Computed values

formula  symmetry  case  method  remark  result  lab value
ZrSSe  P3m1  sheet, 4 layers  LDA  doubtful  IP 5.99 eV  -
corundum-type diindium trioxide  -  -  PBE  -  mean atomic volume 13.2 Å³/atom  volume = 12.61 Å³/atom (diffraction)
trigonal PtSeTe  P3m1  bromine substituting for selenium (Br_Se), 1-in-9 replacement  PBEsol  -  ΔE_sub 0.38 eV  -
orthorhombic CrTiHf4C2N4  Amm2  -  PBE  -  average DOS within approximately ±0.4 eV of the Fermi level 0.297 states/eV per atom; DOS spin polarization near E_F 4.71 %; largest local spin magnetic moment μ_spin 2.223 Bohr magnetons  -
(11-20)-oriented rhombohedral ordered Sn0.25Si0.75 surface  R3m  H-terminated 6.1 Å slab  RPBE  -  IP 4.73 eV  -
CdHg4S5  Imm2  (100) surface, 4.2 Å film  LDA  -  electron affinity (EA) 4.42 eV  -
PbCdTe2  R-3m  (11-20) surface, 8.8 Å film  PBE  -  computed energy gap 0.54 eV  -
monoclinic PtSnS2Se2  P2/m  atomically thin sheet, 1 monolayer  PBE+D3(BJ)  -  ⟨d_NN⟩ 2.471 Å; out-of-plane distance between the outermost atoms 2.902 Å; a-axis lattice constant 3.689 Å; b lattice parameter 6.375 Å  -
monoclinic Al8Nb2Ti  C2/m  -  PET-OMat-S (machine-learned potential)  -  bulk modulus K 118 GPa  -
rutile tin(IV) oxide  -  -  WC  -  computed width of the largest electronic gap close to E_F 0.844 eV; computed HOMO-LUMO energy gap ΔE_HL 0.844 eV  band gap = 3.6 eV (300 K, optical)
trigonal ordered Cd0.5Zn0.5Te  P3m1  manganese substituting for zinc (Mn_Zn), 11.1% Mn doping, +2% biaxial strain in the (0001) plane  PBE  -  a-axis lattice constant 4.601 Å; unit-cell edge length c 7.333 Å; average distance from the impurity site to the 4 nearest atoms 2.777 Å; change in average atomic volume 0.001 %  -
D023 ZrAl3  I4/mmm  (100) surface, 8.0 Å film  LDA  -  average DOS within approximately ±0.2 eV of the Fermi level 0.551 states/eV per atom  -
(111)-oriented cubic calcium dichloride surface  Fm-3m  7.6 Å thick film  HSE06@PBE  -  computed minimum direct band gap 6.975 eV  bulk CaCl2 (Pnnm): band gap = 10.5 eV (single crystal, XPS and quantum yield)
sodium bismuth disulfide  -  (11-20)-oriented film, ~8 Å thick ({110} of the parent cubic lattice)  LAK  -  electron affinity (EA) 2.77 eV  -
Cu3Al2  C2/m  -  PBEsol  -  mean atomic volume 12.6 Å³/atom  -
(010)-oriented monoclinic lanthanum orthotantalate surface  C2/c  5.7 Å thick film  r2SCAN  -  electron affinity (EA) 2.46 eV  -
(010)-oriented orthorhombic NbTa2C3 surface  Immm  9.0 Å thick film  LDA  -  average DOS within approximately ±0.2 eV of the Fermi level 0.352 states/eV per atom  -
ThS3  P21/m  -  MACE-MPA-0+D3(BJ) (machine-learned potential)  -  bulk modulus K 45 GPa  -
rhombohedral WMo3S4Se4  R3m  bromine substituting for selenium (Br_Se) (next to 3 Mo), 1-in-8 replacement  r²SCAN+D3(BJ)  -  a-axis lattice constant 6.478 Å; unit-cell edge length c 18.96 Å; average distance from the impurity site to the 3 nearest atoms 2.654 Å; change in average atomic volume 0.374 %  -
Cu8O2SeS  F-43m  -  LDA+U  doubtful: it includes the strain energy of another functional's geometry  ΔH_mix relative to Cu4OS (P-43m) and Cu4OSe (P-43m) 11.16 meV/atom  -
hexagonal AlTi4C2Sb  P-6m2  -  PBEsol  -  average DOS within approximately ±0.4 eV of the Fermi level 0.503 states/eV per atom  -
rhombohedral Hf2N2ClBr  R3m  neutral vacant hafnium site (Vac_Hf) (site 2 of 2), supercell of 24 atoms  PBE+D3(BJ)  -  largest local spin magnetic moment μ_spin 0.347 Bohr magnetons  -
tetragonal BeGeAs2  I-42d  -  r2SCAN  -  Hill-averaged shear modulus G_H 58.15 GPa; E_VRH 139.7 GPa; elastic stiffness coefficient c11 134.9 GPa; elastic stiffness coefficient c12 50.25 GPa; elastic stiffness coefficient c13 48.43 GPa; elastic stiffness coefficient c33 138.1 GPa  -
(11-20)-oriented WC-type molybdenum monophosphide surface  -  8.0 Å thick film  RPBE  doubtful: it includes the strain energy of another functional's geometry  surface energy γ 2.23 J/m²  -
trigonal Sn4Ge2Se3Te3  P3m1  neutral vacant tellurium site (Vac_Te) (site 3 of 3), supercell of 36 atoms  PBE  -  computed HOMO-LUMO energy gap ΔE_HL 0.200 eV  -
tetragonal calcium wolframate  I41/amd  -  PBEsol+U  -  mean atomic volume 14.9 Å³/atom  CaWO4 (I41/a): volume = 13.03 Å³/atom (diffraction)
trigonal elemental selenium  P3121  chlorine substitutional (Cl_Se), dopant: Cl, 11.1%  PBE+D3(BJ)  -  computed HOMO-LUMO energy gap ΔE_HL 0.000 eV  -
rhombohedral CdZnP2O6  R3  -  PBE+D3(BJ)  -  density 3.728 g/cm3; ⟨d_NN⟩ 1.682 Å; a-axis lattice constant 5.473 Å; unit-cell edge length c 17.30 Å; average nearest-neighbor distance around Cd (CN = 3) 2.162 Å; average nearest-neighbor distance around Zn (CN = 3) 2.117 Å  -
K2SnTe3  Cmce  (001) surface, 8.8 Å film  PBE  -  surface energy γ 0.15 J/m²  -
tetragonal hafnium(III) nitride  I4/mmm  neutral vacant hafnium site (Vac_Hf), biaxially strained by -1% in the (001) plane, supercell of 32 atoms, hafnium-rich  PET-OMat-S (machine-learned potential)  -  formation enthalpy 1.83 eV  -
BiSbSeTe2  R3m  sheet, 2 layers  LDA  -  computed minimum direct band gap 0.447 eV  -
trigonal ordered Ge0.25Si0.75  P3m1  neutral vacant silicon site (Vac_Si) (next to 3 Ge and 1 Si), supercell of 36 atoms  LDA  doubtful  net spin magnetisation per cell 0.500 Bohr magnetons; largest local spin magnetic moment μ_spin 0.237 Bohr magnetons  -